Simulation summary

B2 silver(I) bromide, compare: structure / PBEsol / volume in PBEsol 21.29 Å³ per atom / formation energy in PBEsol -0.087 eV per atom; vs experimental value: AgBr (Fm-3m): volume 24.07 Å³/atom (diffraction), formation enthalpy -100.37 kJ/mol, or -0.52013 eV/atom (298 K)
RuCu4Al7 (R-3m, No. 166), compare: mixture / PBEsol / volume in PBEsol 14.29 Å³ per atom / formation energy in PBEsol -0.290 eV per atom
GaAlCl4 (I41/a), compare: mixture / PBEsol / volume in PBEsol 25.66 Å³ per atom / formation energy in PBEsol -1.287 eV per atom
actinium trichloride (P6_3/m, No. 176), compare: elements / PBEsol / volume in PBEsol 28.13 Å³ per atom / formation energy in PBEsol -2.584 eV per atom; vs experimental value: volume 28.74 Å³/atom (diffraction)
CaY5As4 (P-3m1), compare: mixture / PBEsol / volume in PBEsol 27.19 Å³ per atom / formation energy in PBEsol -1.233 eV per atom
HfMo8Ga (R-3m, No. 166), compare: mixture / PBEsol / volume in PBEsol 15.61 Å³ per atom / formation energy in PBEsol -0.055 eV per atom
ordered CaMg0.5Cd0.5 (P4/mmm, No. 123), compare: mixture / PBEsol / volume in PBEsol 28.27 Å³ per atom / formation energy in PBEsol -0.218 eV per atom
CaBeGe (P4/nmm, No. 129), compare: mixture / PBEsol / volume in PBEsol 18.13 Å³ per atom / formation energy in PBEsol -0.426 eV per atom
LiSn2 (P4/mmm, No. 123), compare: mixture / PBEsol / volume in PBEsol 22.44 Å³ per atom / formation energy in PBEsol -0.237 eV per atom
RbZrCl5 (C2/m, No. 12), compare: mixture / PBEsol / volume in PBEsol 28.62 Å³ per atom / formation energy in PBEsol -1.928 eV per atom
NdNiAs (P6_3/mmc, No. 194), compare: mixture / PBEsol (remark: 4f levels left out) / volume in PBEsol 19.01 Å³ per atom / formation energy in PBEsol -1.065 eV per atom
rhodium(III) oxide hydroxide (R3m, No. 160), compare: structure / PBEsol / volume in PBEsol 9.06 Å³ per atom / formation energy in PBEsol -0.915 eV per atom
NbPdZn2 (Fm-3m), compare: mixture / PBEsol / volume in PBEsol 14.60 Å³ per atom / formation energy in PBEsol -0.137 eV per atom / largest moment on an atom in PBEsol 0.00 μB
cubic perovskite CaNiH3, compare: mixture / PBEsol / volume in PBEsol 8.42 Å³ per atom / formation energy in PBEsol -0.553 eV per atom; vs experimental value: volume 8.96 Å³/atom (diffraction)
PbP2O7 (P2_12_12_1, No. 19), compare: mixture / PBEsol / volume in PBEsol 14.19 Å³ per atom / formation energy in PBEsol -1.791 eV per atom
α-lanthanum metaborate, compare: structure / PBEsol / volume in PBEsol 10.43 Å³ per atom / formation energy in PBEsol -2.826 eV per atom; vs experimental value: volume 10.60 Å³/atom (diffraction)
LuHg8Ga (R-3m, No. 166), compare: mixture / PBEsol / volume in PBEsol 22.27 Å³ per atom / formation energy in PBEsol -0.109 eV per atom
TiSiS (P4/nmm), compare: mixture / PBEsol / volume in PBEsol 14.43 Å³ per atom / formation energy in PBEsol -1.097 eV per atom
NiCu5Al6 (P-3m1, No. 164), compare: mixture / PBEsol / volume in PBEsol 12.65 Å³ per atom / formation energy in PBEsol -0.264 eV per atom
TaVH3 (P4/nmm, No. 129), compare: mixture / PBEsol / volume in PBEsol 7.72 Å³ per atom / formation energy in PBEsol -0.270 eV per atom
CoNiBe2 (Fm-3m), compare: elements / PBEsol / volume in PBEsol 8.48 Å³ per atom / formation energy in PBEsol -0.435 eV per atom
LiCa2NpO6 (P2_1/c, No. 14), compare: mixture / PBEsol / volume in PBEsol 12.69 Å³ per atom / formation energy in PBEsol -2.777 eV per atom
YCu2In (P6_3/mmc, No. 194), compare: mixture / PBEsol / volume in PBEsol 18.06 Å³ per atom / formation energy in PBEsol -0.344 eV per atom; vs experimental value: YCu2In (Fm-3m): volume 17.98 Å³/atom (diffraction)
half-Heusler ZrRuSb, compare: mixture / PBEsol / volume in PBEsol 20.53 Å³ per atom / formation energy in PBEsol -0.567 eV per atom